crystal  symmetry  case  functional  remark  result  expt.
TiC  Fm-3m  on the lattice of HfC  PW91+SOC  -  electronic density of states near the Fermi level (within about 0.2 eV) 0.168 states/eV per atom; Fermi-surface average of vF 5.320 10⁵ m/s  -
AuCdSn2  P-6m2  -2.4% uniaxial strain along [11-20]  GGA-PBE  -  electronic density of states near the Fermi level (within about 0.2 eV) 0.471 states/eV per atom; strain energy 1.385 meV per atom; applied uniaxial stress (σ > 0 for tension) -0.519 GPa  -
KMnO2  I-4  on the lattice of KCoO2  LDA  doubtful  electronic density of states near the Fermi level (within about 0.2 eV) 0.493 states/eV per atom  -
Mn4AuZn3  P4/mmm  -1% uniaxial strain along [100]  GGA-PBE  -  electronic density of states near the Fermi level (within about 0.2 eV) 0.611 states/eV per atom; degree of spin polarisation around EF -34.12 %; highest spin moment of any atom 3.631 μB; strain energy 0.158 meV per atom; applied uniaxial stress (σ > 0 for tension) -0.194 GPa  -
Ni4FeLa  P-6m2  (11-20)-plane biaxial strain: -1.2%  LDA  -  electronic density of states near the Fermi level (within about 0.2 eV) 0.977 states/eV per atom; degree of spin polarisation around EF -57.87 %; highest spin moment of any atom 2.657 μB  unstrained Ni4FeLa (alloy, P6/mmm): ordered moment 2.11 μB (for Fe, 20 K, neutron powder diffraction)
Ni3PtSi4  Pm  (001)-plane biaxial strain: -1%  r²SCAN  -  electronic density of states near the Fermi level (within about 0.2 eV) 0.258 states/eV per atom  -
TaHfSi4  F222  -  LDA  -  electronic density of states near the Fermi level (within about 0.2 eV) 0.235 states/eV per atom  -
ordered SnSe0.5Te0.5  P4/mmm  keeping the Ge2SeTe lattice  rSCAN  -  electronic density of states near the Fermi level (within about 0.2 eV) 0.091 states/eV per atom  -